| crystal | space group | system | functional | cell volume per atom [Å³/atom] | lab value |
|---|---|---|---|---|---|
| CoNiSi4 | P4/mmm | -4.5% biaxial strain in the (001) plane | PBE | 12.6 | - |
| HfSiO4 | Fmmm | -1.6% uniaxial strain along [010] | MACE-MPA-0 (machine-learned potential) | 23.9 | unstrained HfSiO4 (I41/amd): volume 10.73 Å³/atom (diffraction) |
| ZrSi7C8 | P3m1 | - | PET-OMat-S (machine-learned potential) | 11.2 | - |
| Ni2AgIn | P-6m2 | +3% biaxial strain in the (0001) plane | PBEsol | 16.4 | - |
| Ge2SiC | Pmm2 | 5 GPa | PBEsol | 15.9 | - |
| Al2AsSb | R3m | - | PBEsol | 26.1 | - |
| AlGa3N2P2 | Cmm2 | - | PBEsol | 15.2 | - |
| Ga4N2PAs | Pm | biaxial ε∥ = +2.4%, (010) plane | PET-OMat-S (machine-learned potential) | 17.2 | - |